First-principles data

| Crystal | Space group | Case | experiment | Functional | Remark | Result |
|---|---|---|---|---|---|---|
| PbBr3 | No. 12 | shear strain of +3.38% between the [100] and [010] directions | - | rVV10 | - | theoretical smallest direct gap 1.708 eV |
| Al5P4Sb | R3m | +1% biaxial strain in the (0001) plane | - | HSEsol | - | theoretical smallest direct gap 1.314 eV |
| Al3GaAs3Sb | No. 156 | biaxially strained by -1.2% in the (0001) plane | - | vdW-DF3-opt1 | doubtful: the gap is so narrow that the bands may be crossed or inverted | theoretical smallest direct gap 0.120 eV |
| SnCdCu2SeTe3 | No. 8 | ε_[010] = -3%, uniaxial | - | HISS | doubtful | theoretical smallest direct gap 1.072 eV |
| Lu2CN2O2 | No. 194 | - | - | mBEEF | - | theoretical smallest direct gap 4.628 eV |
| GaSi2HS | P3m1 | - | - | PBE0 | - | theoretical smallest direct gap 2.633 eV |
| B4N3P | No. 8 | biaxially strained by -1.5% in the (001) plane | - | evGW0@r2SCAN | - | theoretical smallest direct gap 2.118 eV |
| VZn2N3 | No. 36 | - | VZn2N3 (alloy, P63mc): band gap = 2.15 eV (film, optical transmittance edge) | MN12-SX | - | theoretical smallest direct gap 2.628 eV |
| Al2CuAgO4 | No. 187 | biaxially strained by +1% in the (0001) plane, cell otherwise fixed | - | r2SCAN0 | - | theoretical smallest direct gap 4.388 eV |
| Sr3GeO5 | No. 215 | at 5 gigapascals | - | DFT-PBEsol | - | theoretical smallest direct gap 2.414 eV |
| wurtzite cadmium selenide | - | - | band gap = 1.7 eV (bulk) | GLLB-SC | - | theoretical smallest direct gap 1.457 eV |
| InAl2P3 | P3m1 | +0.5% biaxial strain in the (0001) plane | - | revM06 | - | theoretical smallest direct gap 4.098 eV |
| YInGaAlAs4 | Pm | - | - | DD-r2SCANH | - | theoretical smallest direct gap 1.466 eV |
| LiZrPdGa | F-43m | - | - | TPSS | - | theoretical smallest direct gap 1.181 eV |
| half-Heusler RuTaSb | - | - | - | LAK | - | theoretical smallest direct gap 2.225 eV |
| Rb2ZnGeSe4 | I-42m | - | - | DD-RSH-CAM | - | theoretical smallest direct gap 3.740 eV |
| α-tin monosulfide | - | - | smallest direct gap = 1.39 eV (alpha-SnS, orthorhombic Pnma, single crystal, 27 K, spectroscopic ellipsometry) | GW (G0W0 from r2SCAN) | - | theoretical smallest direct gap 1.824 eV |
| BiNa2Rb | No. 225 | - | - | r2SCAN+D3(BJ) | - | theoretical smallest direct gap 0.674 eV |
| magnesium oxide | No. 136 | - | MgO (Fm-3m): band gap = 7.7 eV (direct, optical) | DD-r2SCANH | - | theoretical smallest direct gap 7.195 eV |
| SnGeSiO6 | P312 | -1.5% biaxial strain in the (0001) plane | - | DD-r2SCANH | - | theoretical smallest direct gap 6.116 eV |
| ZB indium phosphide | - | shear strain of +5.4% between the [001] and [110] directions | unstrained InP (sphalerite, F-43m): band gap = 1.35 eV (at Γ) | hybrid DFT (HSE06) | - | theoretical smallest direct gap 1.147 eV; energy relative to the unstrained cell 10.99 meV/atom; shear stress 2.537 GPa |
| CuLiNaPS4 | No. 82 | biaxially strained by +0.8% in the (001) plane | - | DFT-PBEsol | - | theoretical smallest direct gap 1.934 eV |
| Y2In2Se5S | Cm | - | - | DFT (LDA) | - | theoretical smallest direct gap 0.476 eV |
| Al2GaBAs4 | No. 25 | at the lattice parameters of GaAl2BP4 | - | hybrid DFT (HSE06) | - | theoretical smallest direct gap 1.264 eV |